Simulation summary

* La<sub>5</sub>NiTe<sub>2</sub> (lanthanum nickel telluride) (#55): HSEsol calculated band gap 0.00 eV
* ScTiIrNi intermetallic (#216), (110) face, 10.9 Å slab: rev-vdW-DF2 calculated band gap 0.00 eV
* La5YSb6 (C2/m): HISS calculated band gap 0.00 eV
* Ti<sub>6</sub>CN<sub>2</sub>O<sub>3</sub> (#12): HSE12 calculated band gap 0.00 eV
* NaZnHgGaO<sub>4</sub> (#82): r2SCAN0 calculated band gap 3.00 eV
* AcZnAsO (#129), (100) face, 4.1 Å slab: DFT-HSE06 calculated band gap 1.68 eV
* NaCd<sub>2</sub>InS<sub>4</sub> (sodium cadmium indium sulfide) (#121), (100) face, 12.1 Å slab: HISS calculated band gap 2.73 eV
* Sb<sub>2</sub>SeTe<sub>2</sub> (#10), 2D sheet, 1L: HSE06+D3 calculated band gap 0.92 eV [experiment: bulk Sb2SeTe2 (alloy, R-3m): band gap = 0.38 eV (4.2 K, infrared transmission)]
* BeSiSb<sub>2</sub> (#122), (110) face, 8.2 Å slab: DFT-HSE06 calculated band gap 0.58 eV
* Al<sub>3</sub>In<sub>2</sub>P<sub>2</sub>Sb<sub>3</sub> (#44): HSE12s calculated band gap 1.44 eV
* GaAlS3 (Pnma), (010) surface, 3.6 Å film: DFT-PBEsol calculated band gap 2.54 eV
* NiAu intermetallic (#129), (001) face, 20.8 Å slab: DFT-HSE06 calculated band gap 0.00 eV
* VInO<sub>3</sub> (vanadium indium oxide) (#161): DFT-HSE06 calculated band gap 2.08 eV
* Cs<sub>2</sub>CuAuBr<sub>6</sub> (cesium copper gold bromide) (#139): HISS+SOC calculated band gap 1.83 eV
* La3Ni2N3SbP (Cmcm): HSE03 calculated band gap 0.00 eV
* NbSn<sub>2</sub> intermetallic (#70): DFT-r2SCAN calculated band gap 0.00 eV [experiment: band gap = 0 eV (a metal, no gap)]
* Li8Be4Sn3Ge (P-43m): DFT (LDA) (remark: doubtful: the gap is so narrow that the bands may be crossed or inverted) calculated band gap 0.05 eV
* Sc<sub>2</sub>SbTe (#123), (110) face, 14.5 Å slab: sX-LDA calculated band gap 0.00 eV
* Sr<sub>2</sub>CaP<sub>4</sub> (strontium calcium phosphide) (#43), (010) face, 12.8 Å slab: DFT-PBEsol calculated band gap 0.90 eV
* C<sub>3</sub>N<sub>2</sub>H<sub>4</sub>I (#12): HSE06+D3 calculated band gap 3.86 eV
* BaHfAsPO8 (Cm): DFT-HSE06 calculated band gap 6.51 eV
* Nb2SiSTe (P3m1): SCAN+rVV10 calculated band gap 0.00 eV
* Ir<sub>2</sub>Co intermetallic, (110) slab, roughly 9 Å in thickness, corresponding to a {100} face of the cubic parent: DFT-HSE06 calculated band gap 0.00 eV
* NbRu<sub>2</sub>Zn intermetallic (#71): DFT-HSE06 calculated band gap 0.00 eV